Computed values

We ran LDA (VWN) on hexagonal Mg$_2$Ni and found that its density of states within about 0.4 eV of the Fermi level is 0.500 states/eV per atom.
In experiments on GeSe (Pnma), the formation enthalpy is -50.3 kJ/mol, or -0.261 eV/atom (298.15 K, fluorine combustion calorimetry). When cubic GeSe is calculated with DFT-LDA (remark: doubtful: it includes the strain energy of another functional's geometry), the energy of formation is -0.23 eV/atom.
When VZrS$_2$Se$_2$ (P$\bar{3}$m1, trigonal) (-1.5% (0001) biaxial strain) is calculated with DFT (PBE), the net moment is 0.18 μB/atom.
We ran DFT (PBE) on ScCu$_2$AlO$_4$ (P$\bar{3}$m1, trigonal) (remark: without LO-TO splitting) and found that its top optical phonon is 732 cm-1.
We ran r²SCAN+D4 on CuTe$_2$Cl (P2$_1$/c, monoclinic) and found that its calculated smallest direct gap is 0.882 eV.
We ran GFN1-xTB (tight binding) on B$_5$P$_3$As$_2$ (R3m, rhombohedral) and found that its elastic constant C13 is 55.75 GPa, its elastic constant C33 is 367.9 GPa, its elastic constant C44 is 121.3 GPa, its Poisson's ratio (Hill average) is 0.174, its Vickers hardness (empirical estimate) is 20.13 GPa and its longitudinal speed of sound in a polycrystal is 9.219 km/s.
When GaB$_3$N$_2$As$_2$ (Pmm2, orthorhombic) is calculated with rev-vdW-DF2, the volume is 15.0 Å³/atom.
When ScIn$_2$AlO$_6$ (R3, rhombohedral) (+2% uniaxial strain parallel to [1$\bar{1}$00]) is calculated with SevenNet-l3i5+D3(BJ) (machine-learned potential), the energy relative to the unstrained cell is 3.006 meV/atom and the uniaxial stress, positive in tension is 4.235 GPa.
We ran SCAN on Sc3TlC (Pm-3m) and found that its energy of formation is -0.88 eV/atom.
When ScSbTe$_3$ (P3m1, trigonal) is calculated with DFT-LDA, the volume is 33.7 Å³/atom.
We ran DFT (PBEsol) on MgCuPCl (Pmm2, orthorhombic) and found that its density of states within about 0.2 eV of the Fermi level is 0.258 states/eV per atom and its mean Fermi velocity is 4.737 10⁵ m/s.
When Zr$_2$CP (P4/mmm, tetragonal) is calculated with DFT-LDA, the elastic Debye temperature is 602.8 K.
We ran DFT (PBEsol) on La$_2$ScAlO$_6$ (Fm$\bar{3}$m, cubic) and found that its volume is 11.8 Å³/atom.
We ran r2SCAN meta-GGA on InCu$_3$O$_2$ (R$\bar{3}$m, rhombohedral) (+3.6% (0001) biaxial strain) and found that its density of states within about 0.2 eV of the Fermi level is 0.032 states/eV per atom, its energy relative to the unstrained cell is 5.711 meV/atom and its mean in-plane stress, positive in tension is 1.612 GPa.
When PbGeS$_2$ (Pmc2$_1$, orthorhombic) is calculated with r²SCAN+rVV10, the mean electron mass is 0.34 m_e.
We ran r2SCAN meta-GGA on PtGe$_4$STe$_4$ (Cm, monoclinic) (remark: doubtful) and found that its density of states within about 0.2 eV of the Fermi level is 0.087 states/eV per atom.
We ran PET-OMAD-S (machine-learned potential) on ScMoGa2 (Pmm2) (remark: without LO-TO splitting) and found that its top optical phonon is 291 cm-1.
In the lab, SnS1.25Se0.75 (alloy, P-3m1) shows an optical gap of 1.71 eV (300 K, piezoreflectance). We ran PBEsol0 on Sn$_4$S$_5$Se$_3$ (Cm, monoclinic) (Cm-ordered, unlike-pair fraction 50%) and found that its calculated smallest direct gap is 2.252 eV.
We ran DFT (PBEsol) on YLuSi$_2$O$_7$ (C2, monoclinic) (+0.8% uniaxial strain parallel to [001]) and found that its mean electron mass is 0.48 m_e.
We ran MACE-MPA-0 (machine-learned potential) on CGeSi$_{14}$ (P$\bar{4}$2m, tetragonal) and found that its lowest optical phonon at the zone centre (negative if imaginary) is 109.1 cm⁻¹.
When Mg$_3$MnTe$_4$ (P$\bar{4}$m2, tetragonal) (+2.25% (001) biaxial strain) is calculated with DFT (PBE), the volume is 34.0 Å³/atom.
When CdHgS2 (P-6m2) is calculated with rVV10 (remark: without LO-TO splitting), the top optical phonon is 268 cm-1.
When MgSn$_5$O$_6$ (Cm, monoclinic) is calculated with DFT-LDA, the hole mass (harmonic mean over directions) is 0.846 m_e.
When Li4AsH (I41/a) is calculated with DFT (PBEsol), the lowest optical phonon at the zone centre (negative if imaginary) is 70.33 cm⁻¹, the mean electronic relative permittivity is 7.424 and the long-wavelength refractive index (mean over directions) is 2.725.
We ran SevenNet-0+D3(BJ) (machine-learned potential) on KLaHf$_2$O$_6$ (Amm2, orthorhombic) and found that its volume is 13.9 Å³/atom.
In experiments on unstrained H2CdO2 (P-3m1), the refractive index is 1.802 (at 589 nm, middle principal value). We ran PBE+D3(BJ) on hexagonal H$_2$CdO$_2$ (uniaxially strained by -1.5% along [0001], zero transverse strain) and found that its lowest optical phonon at the zone centre (negative if imaginary) is 238.0 cm⁻¹, its mean electronic relative permittivity is 3.567, its long-wavelength refractive index (mean over directions) is 1.889 and its birefringence (extraordinary less ordinary index) is -0.210.
When Sn$_5$Si$_3$ (P$\bar{4}$3m, cubic) is calculated with DFT (PBEsol), the lowest optical phonon at the zone centre (negative if imaginary) is 48.49 cm⁻¹.
When NbOS (Cmmm, orthorhombic) is calculated with PW91, the density of states within about 0.2 eV of the Fermi level is 0.506 states/eV per atom.
We ran SevenNet-0 (machine-learned potential) on HfZrVO$_6$ (P3m1, trigonal) and found that its lowest optical phonon at the zone centre (negative if imaginary) is 95.24 cm⁻¹.
We ran PBE+D3(BJ) on ScSb$_3$Se$_2$Te$_4$ (Pm, monoclinic) and found that its energy of formation is -0.47 eV/atom.
In the lab, unstrained MnFeAl2 (alloy, Pm-3m) shows a saturation moment per atom of 0.4725 μB (5 K, vibrating sample magnetometry). We ran optB86b-vdW on MnFeAl$_2$ (P4/mmm, tetragonal) (-1.5% uniaxial strain parallel to [100]) and found that its net moment is 0.60 μB/atom.
When AuZnGa (F$\bar{4}$3m, cubic) is calculated with DFT-LDA, the density of states within about 0.2 eV of the Fermi level is 0.324 states/eV per atom, the mean Fermi velocity is 12.36 10⁵ m/s, the shear modulus (Hill average) is 10.82 GPa, the Young's modulus (Hill average) is 31.43 GPa, the elastic constant C11 is 117.6 GPa and the elastic constant C12 is 106.0 GPa.